Computed values

PbGe3Si8 (space group P3m1) by LDA -> mean density of states in a window of roughly ±0.4 eV centred on E_F 0.088 states/eV per atom
PbGaFe (space group No. 216) by LDA (remark: not the ground state) -> heat of formation 0.29 eV atom⁻¹
TaNdSbO (space group No. 129) by GGA-PBEsol (remark: doubtful) -> mean density of states in a window of roughly ±0.2 eV centred on E_F 1.752 states/eV per atom
GeSi2 (space group Imma), +1% uniaxial strain along [010] by r²SCAN -> maximum distance from Ge to its first-shell neighbors 2.434 Å, avg. transverse strain ε_T -0.192 %
CuAu₂FrSe₂ (space group No. 12), [010] axis strained uniaxially by +1% by GGA-PBEsol -> theoretical energy band gap 1.11 eV
2H-SiC by r²SCAN -> atomic volume 10.3 Å3/atom; vs measured: volume 10.34 Å³/atom (diffraction)
K₃CsFr₂I₆ (space group No. 12) by GGA-PBEsol -> theoretical energy band gap 3.65 eV
ZrV3C4 (space group Pm-3m) by PET-OMAD-S (machine-learned potential) (remark: without LO-TO splitting) -> highest phonon wavenumber at q = 0 (without LO–TO splitting) 796 cm-1